First-principles data

According to PET-OMAD-S+D3(BJ) (machine-learned potential), orthorhombic GeO2 in Fddd, no. 70 has a V/N of 16 Å³/atom. When GeO2 (P42/mnm) is measured, the volume is 9.20 Å³/atom (diffraction).
According to PBEsol, monoclinic Sn3Si4C5Ge2 in Cm, no. 8 (biaxially strained by -2.4% in the (001) plane) has a longest C–neighbour distance in the first coordination sphere of 2.363 angstrom and a strain along the (001) plane normal of 1.456 %.
According to MACE-MPA-0 (machine-learned potential), tetragonal La2PbSnO6 in I4/m, no. 87 (remark: without LO-TO splitting) has a maximum zone-center phonon frequency (no LO-TO splitting) of 670 cm^-1.
According to rSCAN, trigonal HfSi5C5Sn in P3m1, no. 156 (remark: doubtful: it includes the strain energy of another functional's geometry) has an E_form of 0.1 eV per atom.
At the PBEsol+U level, orthorhombic TiVO4 in Cmmm, no. 65 (biaxially strained by +1.5% in the (100) plane) shows a largest atomic spin magnetic moment of 1.004 Bohr magnetons.
At the PBEsol level, tetragonal Ba3Sn2Te7 in I4/mmm, no. 139 (2 GPa) shows a V/N of 34 Å³/atom.
According to PBEsol, rhombohedral ordered HgS0.2Te0.8 in R3m, no. 160 has an E_form of -0.1 eV per atom.
According to MACE-MPA-0 (machine-learned potential), tetragonal Mn2Fe2Co10NiPd in I4/mmm, no. 139 (biaxially strained by -2% in the (001) plane) has a strain energy of 4.042 meV atom⁻¹ and a half-trace of the in-plane stress tensor (compression negative) of -2.931 GPa.